Calculated properties

Ca3SbO (Pm-3m) was studied in DFT-r2SCAN, where its net magnetization equals 0.00 μB per atom.
K3Na2In4I9 (Immm) was studied in r²SCAN+rVV10, where its net magnetization equals 0.00 μB per atom.
WMoO6 (P-6) was studied in r²SCAN+rVV10, where its crystallographic density D_x equals 5.20 g cm⁻³, its energy relative to competing phases equals 97 meV/atom and its cohesive energy (E_coh) equals 6.05 eV per atom.
Within DFT-r2SCAN, the (100) surface of Bi8Ge3O18 (P1) is found to have a surface formation energy of 0.46 J m⁻².
CrSnNbO6 (P4_2nm) (elements: metals) was studied in DFT-r2SCAN, where its minimum swap energy ΔE_swap over pairs of unlike atoms equals -0.05 eV.
In2S3 (Ia-3) was studied in r²SCAN+rVV10, where its theoretical band gap equals 1.22 eV. As measured, In2S3 (beta, tetragonal, I41/amd) has a band gap of 2.0 eV (single crystal, optical absorption).
Within DFT-r2SCAN, FeGeO3 (C2/m) (remark: the magnetic order is undecided) is found to have a maximum local magnetic moment of 3.45 μB and a μ_0M_s of 0.83 T.
Within DFT-r2SCAN, Hf3SiB4 (P-6m2) is found to have a bulk modulus B of 209 GPa.
Within r²SCAN+rVV10, BiSc2O3F3 (P31m) is found to have an exfoliation energy (E_exf) of 53.7 meV Å⁻².
Mg2TaN3 (C2/m) (ion: Cu, by: interstitial, directions: 1) was studied in HSE06 (on a learned potential's structures, which DFT didn't relax again where its forces were small, with any size correction from that potential's own relaxations, and in HSE06's lattice), where its HSE06-calculated migration energy E_m of Cu_i along the easiest route equals 0.78 eV.
Ag20Bi3RuF32 (I-42m) was studied in DFT-r2SCAN, where its rigidity modulus equals 5 GPa and its tensile modulus equals 15 GPa.
Within r²SCAN+U, Rb16PbTi15O40 (Cm) is found to have an enthalpy of formation of -2.78 eV per atom.
Within DFT-r2SCAN, Dy6Ni16Be7 (Fm-3m) is found to have an enthalpy of formation of -0.36 eV per atom.
CoSi4 (R-3m) was studied in DFT-r2SCAN, where its net magnetization equals 0.00 μB per atom.
Ti5MoN6 (P4/mmm) was studied in DFT-r2SCAN, where its net magnetization equals 0.00 μB per atom.
AlCrF6 (R-3) was studied in DFT-HSE06, where its theoretical minimum direct band gap equals 5.63 eV.
Dy2NH2 (P-3m1) was studied in r²SCAN+rVV10, where its bulk modulus B equals 128 GPa.
Al2GeO4F2 (P4_2/mnm) was studied in DFT-HSE06, where its theoretical minimum direct band gap equals 6.06 eV and its theoretical E_g (with SOC) equals 6.06 eV.
Ti2Nb2S5 (P63/mmc) was studied in r²SCAN+rVV10, where its enthalpy of formation equals -1.49 eV per atom.
Within r²SCAN+rVV10, the (010) surface of Cs3KW2S8 (Pbcn) (against: water) is found to have an ionization potential (semilocal DFT) of 5.07 eV and a semi-local DFT electron affinity (EA) of 2.75 eV.
Within DFT-r2SCAN, TlScS2 (R-3m) is found to have an atomic volume of 23.3 Å³/atom.
Within r²SCAN+rVV10, ScHfO3F (P2_1/c) is found to have an atomic volume of 11.4 Å³/atom.
Within DFT-r2SCAN, a H_i center in C15 TaCo2 (Fd-3m) is found to have an E_bind (single H interstitial) of -0.28 eV, a ΔV on adding one H atom of 3.3 Å³, a change in total magnetic moment of the cell on adding one H atom of 0.57 μB and a net magnetic moment reduction caused by one added H atom of -0.57 μB.
LiPb4GdTh6Cl36 (P3) was studied in r²SCAN+rVV10, where its atomic volume equals 30.1 Å³/atom.